At the MACE-MPA-0 (machine-learned potential) level, Au6Ni5 [Immm] shows a compression modulus of 136 GPa. At the DFT (PBEsol) level, Sr3MnFeO7 [Cmmm] shows a compression modulus of 144 GPa. At the DFT (PBEsol) level, FeMn2PtNi4 [Pmmm] (remark: not the ground state; doubtful: it relaxed to a cell whose proportions differ from the given one's by over 8%) shows a compression modulus of 193 GPa. According to PET-OMat-S (machine-learned potential), Lu4ZrAg5 [P4/mmm] has a compression modulus of 75 GPa. At the SevenNet-l3i5 (machine-learned potential) level, antiperovskite Mn4N [Pm-3m] shows a compression modulus of 177 GPa. At the r2SCAN meta-GGA level, Cd3Hg3S2Te4 [P3m1] shows a compression modulus of 44 GPa. At the HSE06 hybrid DFT level, BeZn6Se7 [R3m] shows a compression modulus of 64 GPa. According to PET-OMat-S (machine-learned potential), NiPd3 [P4/nmm] has a compression modulus of 167 GPa. According to MACE-MPA-0 (machine-learned potential), CdLa2MnO6 [R-3] has a compression modulus of 129 GPa. According to PET-OMat-S (machine-learned potential), Li4LuSc3Te8 [C2/m] has a compression modulus of 42 GPa. At the MACE-MPA-0 (machine-learned potential) level, In3Al3Sb2As4 [P3m1] shows a compression modulus of 54 GPa. Experiment gives HgSe (F-43m) a bulk modulus of 50 GPa. According to PET-OMat-S (machine-learned potential), wurtzite mercuric selenide has a compression modulus of 39 GPa. According to SevenNet-0 (machine-learned potential), Fe8Mn3Pt2Ni3 [Amm2] (remark: doubtful: it relaxed to a cell whose proportions differ from the given one's by over 8%) has a compression modulus of 142 GPa. At the PET-OMAD-S (machine-learned potential) level, Ca2ZnWO6 [Fm-3m] shows a compression modulus of 153 GPa. At the EAM (force field) level, FePtNi3 [Cmcm] shows a compression modulus of 179 GPa. At the GFN1-xTB (tight binding) level, Ag9Li [Pmmm] shows a compression modulus of 80 GPa. At the r2SCAN meta-GGA level, RbAgC2 [P4_2/mmc] (using the CsAgC2 cell parameters) shows a compression modulus of 20 GPa. At the DFT (PBEsol) level, MoCr3Al2C2 [P3m1] shows a compression modulus of 203 GPa. According to optPBE-vdW, ReRuFeAl [F-43m] has a compression modulus of 230 GPa. At the GFN1-xTB (tight binding) level, ZrS (zirconium monosulfide) [P6_3mc] shows a compression modulus of 52 GPa. At the r2SCAN meta-GGA level, B4N3P [Amm2] shows a compression modulus of 286 GPa. At the r2SCAN meta-GGA level, PdFe8Pt3 [P2/m] shows a compression modulus of 192 GPa. According to WC, CaIn2As [P4/mmm] has a compression modulus of 45 GPa. At the DFT-LDA level, Pb3H4Br2 [P-3m1] shows a compression modulus of 32 GPa.